Calculated properties

We ran HSE06 on orthorhombic intermetallic TiRu$_2$NiAl$_2$ (space group Cmmm) (remark: without LO-TO splitting) and found that its highest zone-center phonon frequency is 364 cm⁻¹.

When Ca4AsP11 (space group P1) (+2% biaxial strain in the (100) plane, other dimensions held) is calculated with r2SCAN (remark: without LO-TO splitting), the highest zone-center phonon frequency is 460 cm⁻¹.

In experiments on ZnGeP2 (I-42d), the highest zone-centre phonon is 399 cm⁻¹ (optical phonon spectroscopy). When tetragonal ZGP (space group P$\bar{4}$m2) is calculated with PBEsol (remark: without LO-TO splitting), the highest zone-center phonon frequency is 374 cm⁻¹.

When tetragonal ordered Mg$_{0.5}$Zn$_{0.5}$Ti (space group P4mm) is calculated with MACE-MPA-0 (machine-learned potential) (remark: doubtful: it relaxed to a cell whose proportions differ from the given one's by over 8%; without LO-TO splitting), the highest zone-center phonon frequency is 240 cm⁻¹.

When rhombohedral V$_2$CO (space group R3m) is calculated with PBEsol (remark: without LO-TO splitting), the highest zone-center phonon frequency is 719 cm⁻¹.

We ran r2SCAN on cubic TaIrSi (tantalum iridium silicide) (space group F$\bar{4}$3m) (remark: without LO-TO splitting) and found that its highest zone-center phonon frequency is 288 cm⁻¹.

We ran HSE06 on BaRuAs (space group P4/nmm) (+2% biaxial strain in the (001) plane, other dimensions held) (remark: without LO-TO splitting) and found that its highest zone-center phonon frequency is 261 cm⁻¹.

We ran r2SCAN on hexagonal intermetallic HfCu$_2$ (space group P6/mmm) (+0.75% equibiaxial strain in (0001)) (remark: without LO-TO splitting) and found that its highest zone-center phonon frequency is 234 cm⁻¹.

When trigonal CGe$_2$Si$_5$ (space group P3m1) is calculated with PET-OMat-S (machine-learned potential) (remark: without LO-TO splitting), the highest zone-center phonon frequency is 606 cm⁻¹.

We ran r2SCAN on trigonal ordered NaTaSe$_{0.5}$S$_{1.5}$ (space group P3m1) (remark: without LO-TO splitting) and found that its highest zone-center phonon frequency is 388 cm⁻¹.

We ran PET-OMat-S+D3(BJ) (machine-learned potential) on MoSiGe (space group P3212) (at 3 GPa) (remark: without LO-TO splitting) and found that its highest zone-center phonon frequency is 376 cm⁻¹.

When tetragonal intermetallic TiMoRu$_3$Ni$_3$ (space group P4mm) is calculated with PBEsol (remark: without LO-TO splitting), the highest zone-center phonon frequency is 256 cm⁻¹.

We ran PET-MAD-S 1.6 (machine-learned potential) on trigonal intermetallic Nb$_2$W$_3$Mo$_4$ (space group P$\bar{3}$m1) (-0.5% equibiaxial strain in (0001)) (remark: without LO-TO splitting) and found that its highest zone-center phonon frequency is 222 cm⁻¹.

When tetragonal Rb$_2$SeCl$_4$I$_2$ (space group I4/m) is calculated with r2SCAN (remark: without LO-TO splitting), the highest zone-center phonon frequency is 260 cm⁻¹.

We ran GFN1-xTB (tight binding) on rhombohedral Pb$_3$MgSe$_4$ (lead magnesium selenide) (space group R$\bar{3}$m) (remark: without LO-TO splitting) and found that its highest zone-center phonon frequency is 210 cm⁻¹.

We ran r2SCAN on monoclinic intermetallic VPt$_2$Ni$_2$ (space group C2/m) (remark: without LO-TO splitting) and found that its highest zone-center phonon frequency is 242 cm⁻¹.

When MgZnHg4Se4Te2 (space group Cm) (at 8 GPa) is calculated with r2SCAN (remark: without LO-TO splitting), the highest zone-center phonon frequency is 357 cm⁻¹.

When tetragonal KAlS$_2$ (potassium aluminum sulfide) (space group P$\bar{4}$m2) is calculated with r2SCAN (remark: without LO-TO splitting), the highest zone-center phonon frequency is 481 cm⁻¹.

When tetragonal Ca$_2$CuO$_4$ (calcium copper oxide) (space group I4/mmm) (same cell size and shape as Sr$_2$CuO$_4$) is calculated with MACE-MPA-0 (machine-learned potential) (remark: without LO-TO splitting), the highest zone-center phonon frequency is 462 cm⁻¹.

When tetragonal K$_2$PBr$_5$ (space group I4mm) (same cell size and shape as K$_2$PCl$_5$) is calculated with PBEsol (remark: without LO-TO splitting), the highest zone-center phonon frequency is 405 cm⁻¹.

We ran PET-OMat-S (machine-learned potential) on hexagonal RbYS$_2$ (rubidium yttrium sulfide) (space group P6$_3$/mmc) (+2.25% equibiaxial strain in (10$\bar{1}$0)) (remark: without LO-TO splitting) and found that its highest zone-center phonon frequency is 295 cm⁻¹.

We ran r2SCAN on rhombohedral Rb$_5$CuSb$_2$ (rubidium copper antimonide) (space group R$\bar{3}$m) (remark: without LO-TO splitting) and found that its highest zone-center phonon frequency is 237 cm⁻¹.

When L10 VIr (+1% equibiaxial strain in (100)) is calculated with r2SCAN (remark: without LO-TO splitting), the highest zone-center phonon frequency is 234 cm⁻¹.

When Hg2Ge2P3Sb (space group C2) (on the lattice of Cd2Ge2P3Sb) is calculated with PBEsol (remark: without LO-TO splitting), the highest zone-center phonon frequency is 359 cm⁻¹.